DFT-PBEsol gives ordered Cd0.5Hg0.25Zn0.25S (space group R3m) (+1% [1-100] uniaxial strain) a volume of 23.5 Å^3/atom.

evGW0@r2SCAN predicts that kesterite Cu2ZnSiTe4 has a calculated bandgap of 1.06 eV. Experimentally, Cu2ZnSiTe4 (tetragonal, I-42m) has a band gap of 1.47 eV.

r2SCAN+D3(BJ)-ATM gives ordered Hf0.5Ti0.5SiS4 (space group I-4m2) (remark: doubtful) a mean electronic dielectric constant ε_∞ of 9.599 and an orientationally averaged refractive index in the long-wavelength limit of 3.098.

DFT-HSE06 gives Cs1 H1 O1 (space group Cmc21) a volume of 19.4 Å^3/atom.

DFT-r2SCAN gives ordered Mg0.75Zn0.25Pt (space group I4/mmm) a density of electronic states g(E) within roughly 0.2 eV on either side of the Fermi level of 0.215 states/eV per atom.

DFT-PBEsol predicts that antiperovskite Mn3HgN (space group Pm-3m) (remark: not the ground state) has a volume of 11.8 Å^3/atom.

GW (G0W0@HSE06) predicts that O3 Si1 Sn1 (space group R-3) has a calculated bandgap of 3.67 eV.

optB88-vdW gives C1 La1 Ti1 (space group Pmmn) (in the LaScC lattice) a density of electronic states g(E) within roughly 0.2 eV on either side of the Fermi level of 1.092 states/eV per atom.

MN15 gives Te2Se (space group R3m) (-1.2% biaxial strain in the (0001) plane) a calculated minimum direct band gap of 2.001 eV.

DD-r2SCANH predicts that NaSr2AcTe2Se2 (space group P2/m) (+2% uniaxial strain along [010]) has a calculated minimum direct band gap of 2.669 eV.

DFT (LDA) predicts that ordered Zr0.75Ti0.25VGe (space group I4mm) has a calculated bandgap of 0.00 eV.

PET-OMat-S (machine-learned potential) gives Ag5 O3 Zr1 (space group P31m) a lowest ω_opt(Γ) (< 0 if imaginary) of 43.15 cm⁻¹.

DFT (LDA) gives Cs6 O1 S1 Te1 (space group P3m1) (remark: doubtful: it includes the strain energy of another functional's geometry) a mixing energy relative to Cs6OTe2 and Cs6OS2 in the P-3m1 structure of 13.03 meV atom⁻¹.

MACE-MPA-0 (machine-learned potential) predicts that Mg2 O5 Sn1 Zn2 (space group R3m) (remark: without LO-TO splitting) has a highest Γ-point phonon frequency of 550 cm⁻¹.

r2SCAN+D3(BJ)-ATM predicts that BiGaO3 (space group Cm) (at 9 GPa) has a static dielectric constant κ of 115.8.

PBEsol on HSE06 bands with spin–orbit coupling predicts that Mg2 N2 Zn1 (space group I4/mmm) (biaxially strained by -3.6% in the (100) plane) has a directionally averaged electron mobility at 300 K of 287.6 cm²/(V s), an average in-plane electron mobility at 300 K (strain plane) of 257.8 cm²/(V s), a μ_e at 300 K (⊥ strained plane) of 347.1 cm²/(V s), a one-third of the trace of the hole mobility tensor at 300 K of 53.09 cm²/(V s), a hole mobility at 300 K averaged over directions in the strained plane of 78.06 cm²/(V s) and a p-type carrier mobility at 300 K, perpendicular to the plane of applied strain of 3.176 cm²/(V s).

DFT-PBEsol gives Ag1 Au2 Cu1 In1 (space group P3m1) a volume of 18.3 Å^3/atom.

DFT-r2SCAN gives As1 Li2 Na1 (space group Fm-3m) a density of 2.863 g cm⁻³, an average nearest-neighbor distance of 2.761 Å, a unit-cell parameter a of 6.377 Å and a ⟨d_NN⟩ (As site, 8-fold coordination) of 2.761 Å.

HISS predicts that Cu4 Ni2 Y1 (space group I4/mmm) (in the YNi2Zn4 lattice) has a calculated bandgap of 0.00 eV.

PBEsol+SOC predicts that NaMnCl3 (space group R-3) has a maximum atom-resolved spin moment of 4.451 Bohr magnetons and a largest orbital moment magnitude on any atom of 0.003 Bohr magnetons.

SCAN gives Cu2 Ga1 Sc1 (space group P4/mmm) a volume of 14.9 Å^3/atom. Measurements on Cu2 Ga1 Sc1 (Fm-3m) find a volume of 14.59 Å³/atom (diffraction).

PBE0 predicts that InAl3Sb4 (space group P3m1) (+1% biaxial strain in the (11-20) plane) has a calculated bandgap of 1.82 eV.

DFT-PBEsol gives In2Al4P5As (space group P3m1) a static dielectric constant κ of 11.7.

HISS gives Rh1 Sn2 (space group I4/mcm) (biaxially strained by +1% in the (001) plane) (remark: without LO-TO splitting) a highest Γ-point phonon frequency of 246 cm⁻¹.